rock-salt TaC (Fm-3m), uniaxial [001] strain of +3.6% | PBE | mean atomic volume 12 Å^3/atom [observed: unstrained TaC (Fm-3m): volume = 11.04 Å³/atom (diffraction)]